DFT results

r²SCAN run on Zr₂Ti₃Nb (space group P6̄m2, hexagonal) finished: calculated band gap = 0.00 eV
r²SCAN run on CoAl₂, (001) slab, around 8 angstroms thick, outermost aluminum swapped out for gallium finished: calculated band gap = 0.00 eV
HSE03 run on rock-salt KCl (space group Fm-3m) finished: calculated band gap = 6.34 eV; vs measured: optical gap 7.8 eV (lowest absorption peak)
HSE06@PBE run on HfZr₃Se₈ (space group P3̄m1, trigonal), 2D sheet, 1-layer slab finished: calculated band gap = 1.22 eV
PW91 run on hafnium trialuminide (space group Fmmm, orthorhombic) finished: calculated band gap = 0.00 eV; vs measured: HfAl3 (I4/mmm): band gap 0 eV (metallic, no gap)
rev-vdW-DF2 run on lead selenide (space group Cmcm, orthorhombic), 2D sheet, 2-layer stack finished: calculated band gap = 1.08 eV; vs measured: bulk PbSe (Fm-3m): band gap 0.27 eV (approximate)
PBE+D3(BJ) run on BiVC2 (space group P63mc), sheet, 3 layers finished: calculated band gap = 0.00 eV
HSE06@PBE run on yttrium niobate (space group P2/c, monoclinic) finished: calculated band gap = 5.39 eV; vs measured: YNbO4 (monoclinic fergusonite, C2/c): band gap 4.55 eV (powder, UV-vis diffuse reflectance)